Simulation summary

B1 scandium nitride, -1.2% axial strain in the [110] direction by WC => density of states within about 0.2 eV of the Fermi level 0.029 states/eV per atom
Au₄C₃ [R3̄m], at 5 GPa by GGA-PBEsol => density of states within about 0.2 eV of the Fermi level 0.423 states/eV per atom
manganese telluride (MnTe) [P6₃/mmc], +2% uniaxial deformation along [112̄0], cell otherwise fixed by TPSS (remark: not the ground state) => density of states within about 0.2 eV of the Fermi level 0.793 states/eV per atom, mean Fermi velocity 3.864 10⁵ m/s, spin polarisation near the Fermi level -25.78 %, largest spin moment on one atom 3.738 μB; vs measured: MnTe (P63/mmc): ordered moment = 4.62 μB (for Mn, at 2 K, by neutron diffraction, on a single crystal)
TiPt2Se6 [P-3m1], +2.4% biaxial strain in the (0001) plane by rev-vdW-DF2 => density of states within about 0.2 eV of the Fermi level 0.294 states/eV per atom
CeCuZn [Imm2] by SCAN => density of states within about 0.2 eV of the Fermi level 1.703 states/eV per atom, spin polarisation near the Fermi level 53.73 %, largest spin moment on one atom 0.493 μB
TaTiCrC [P3̄m1] by DFT-LDA => density of states within about 0.2 eV of the Fermi level 0.934 states/eV per atom
NbMoCo6 [P-6m2] by GGA-PBE => density of states within about 0.2 eV of the Fermi level 0.825 states/eV per atom, spin polarisation near the Fermi level 5.88 %, largest spin moment on one atom 0.424 μB
PbCuO₂ [P4/nmm], (001) in-plane biaxial strain of +1.6% by DFT-LDA => density of states within about 0.2 eV of the Fermi level 0.274 states/eV per atom, energy relative to the unstrained cell 6.390 meV/atom, mean in-plane stress, positive in tension 4.166 GPa
Li4NiPdAs4 [C2/m], +0.5% biaxial strain in the (001) plane by GGA-PBE => density of states within about 0.2 eV of the Fermi level 0.194 states/eV per atom
δ′-Ti2N [I41/amd], +3% biaxial strain in the (001) plane by GGA-PBE => density of states within about 0.2 eV of the Fermi level 0.533 states/eV per atom, energy relative to the unstrained cell 28.34 meV/atom, mean in-plane stress, positive in tension 11.03 GPa
antiperovskite Mn₃ZnC by GGA-PBE => density of states within about 0.2 eV of the Fermi level 0.589 states/eV per atom, spin polarisation near the Fermi level -45.22 %, largest spin moment on one atom 2.399 μB; vs measured: ordered moment = 1.3 μB (powder, for Mn, 295 K, neutron diffraction)
W₄N₃ [I4/mmm] by DFT-LDA => density of states within about 0.2 eV of the Fermi level 0.671 states/eV per atom
RhCo₂Ag [P3m1] by PW91 => density of states within about 0.2 eV of the Fermi level 0.817 states/eV per atom, mean Fermi velocity 3.689 10⁵ m/s, spin polarisation near the Fermi level -30.51 %, largest spin moment on one atom 1.793 μB
VWSe4 [Cmmm] by GGA-PBE => density of states within about 0.2 eV of the Fermi level 0.774 states/eV per atom, spin polarisation near the Fermi level 11.67 %, largest spin moment on one atom 0.457 μB
Ag₆InSn [P4/mmm], (001) in-plane biaxial strain of +1.5% by GGA-PBE (remark: doubtful) => density of states within about 0.2 eV of the Fermi level 0.327 states/eV per atom, energy relative to the unstrained cell 0.588 meV/atom
GeGa₂Te₄, two-dimensional structure by GGA-PBEsol => density of states within about 0.2 eV of the Fermi level 0.281 states/eV per atom